Computed values

Compound	Symmetry	System	lab value	Theory	Remark	Result
Al$_{2}$GaInSc$_{2}$N$_{6}$	C2	-	-	MACE-MPA-0 (machine-learned potential)	-	V/N 10.5 Å³/atom
InAlN$_{2}$	Cm	+1.5% biaxial strain in the (001) plane	-	DFT (PBEsol)	-	directionally averaged hole effective mass (harmonic mean) 0.369 m₀; strain energy 4.843 meV/atom; average in-plane stress (tensile positive) 3.984 GPa
tistarite (Ti$_{2}$O$_{3}$)	-	+1% biaxial strain in the (10-10) plane, other dimensions held	-	DFT (PBEsol)	-	average distance from each atom to its closest neighbor 2.014 Å; smallest first-neighbour distance of titanium 2.014 Å; longest center-to-vertex distance in the Ti coordination polyhedron 2.067 Å
YInN$_{2}$	R3m	-	-	DFT (PBEsol)	doubtful	directionally averaged hole effective mass (harmonic mean) 1.570 m₀
Sn$_{2}$WZrS$_{8}$	C2/m	+3.38% shear strain between [010] and [001]	-	DFT (r2SCAN)	-	average distance from each atom to its closest neighbor 2.482 Å; smallest first-neighbour distance of tin 2.578 Å; longest center-to-vertex distance in the Sn coordination polyhedron 2.637 Å
Li$_{5}$SbO$_{5}$	C2/m	-3% uniaxial strain along [001]	Li5SbO5 (C2/m): a = 9.724, b = 3.984, c = 5.792 Å (powder neutron diffraction, on the paper's own axes)	DFT (PBEsol)	-	a 9.683 Å; lattice parameter b 4.040 Å; cell length c 5.631 Å; ρ 3.746 g/cm3; average distance from each atom to its closest neighbor 1.949 Å; smallest first-neighbour distance of lithium 1.913 Å
NiCl$_{2}$	-	free-standing 2D crystal	-	DFT (PBEsol)	-	VBM depth below vacuum 6.33 eV
Al$_{2}$GaInO$_{6}$	R3	-	-	SevenNet-l3i5 (machine-learned potential)	-	bulk modulus B 193 GPa
cubic perovskite SnCaO$_{3}$	-	-	SnCaO3 (perovskite, Pnma): optical gap 4.44 eV	HSE06@PBE	-	calculated energy gap 3.58 eV
Mo4S5Se3	P3m1	+2.4% biaxial strain in the (0001) plane	-	GFN1-xTB (tight binding)	doubtful: it relaxed to a cell whose proportions differ from the given one's by over 8%	strain energy 11.28 meV/atom; average in-plane stress (tensile positive) 3.853 GPa
PbTe	P6$_{3}$/mmc	-	PbTe (B1, Fm-3m): formation enthalpy -73.2 kJ/mol (298 K)	rSCAN	doubtful: it includes the strain energy of another functional's geometry	heat of formation -0.36 eV atom⁻¹
Sn$_{2}$S$_{3}$Se	-	free-standing 2D crystal	-	hybrid DFT (HSE06)	doubtful: the cells may differ in a second way, such as a distortion that only some of them made, so their differences needn't come from the stated change	electron affinity χ 5.20 eV
Sn$_{2}$SbI	P$\bar{6}$m2	-	-	hybrid DFT (HSE06)	-	calculated energy gap 0.00 eV
Ni$_{3}$Co	P6$_{3}$/mmc	-	Ni3Co (alloy, Fm-3m): saturation moment per atom 0.9625 μB (magnetic induction)	DFT-LDA	-	net magnetization 0.88 μB per atom
Ga$_{2}$Ag	P4/mmm	-	-	WC	-	N(E) within ~0.2 eV of E$_{F}$ 0.346 states/eV per atom; average Fermi velocity 9.647 10⁵ m/s
SnHfO$_{4}$	P2$_{1}$/c	+3% uniaxial strain along [001]	-	HSE06@PBE	-	calculated direct gap E$_{g}$,dir 4.269 eV